r²SCAN+rVV10 gives CsAuCl6 in R-3m a net magnetic moment μ of 0.00 μB per atom.

r²SCAN+rVV10 predicts that π-DyBO3 has a cell volume per atom of 10.8 A^3/atom.

r2SCAN gives zircon-type LuCrO4 a density of 6.39 g cm⁻³, a formation energy ΔE_cp relative to the most competing phases of -16 meV atom⁻¹, an atomization energy per atom of 5.99 eV/atom and a total DOS at the Fermi energy of 0.44 per eV per atom.

r2SCAN predicts that NaCrO(SO4) in C2/c has a calculated smallest direct gap of 1.24 eV.

r2SCAN gives the (001) surface of YPb2 in Cmcm a vacuum work function of 3.68 eV.

r2SCAN predicts that Li2FeVO4 in C2221 has a net magnetic moment μ of 0.00 μB per atom.

HSE06 gives LiBiO2 in C2/c a net magnetic moment μ of 0.00 μB per atom.

r2SCAN gives ZnSO4 in P3121 a cell volume per atom of 13.1 A^3/atom. When ZnSO4 (Pnma) is measured, the volume is 11.48 Å³/atom (diffraction).